Calculated properties

Compound & Symmetry & System & Functional & Calculated largest spacing between adjacent energy levels near the Fermi level [eV] & Calculated E$_{LUMO}$ − E$_{HOMO}$ [eV] & observed \\
\hline
chalcopyrite AlCuTe$_{2}$ & - & indium replacing aluminum, 1-in-8 replacement & MS-PBEl & 1.171 & 1.171 & undoped AlCuTe2 (I-42d): band gap = 2.06 eV \\
ClI$_{2}$Sc & C2/m & sulfur replacing iodine, with 25% sulfur & vdW-DF-cx & 1.469 & 0.000 & - \\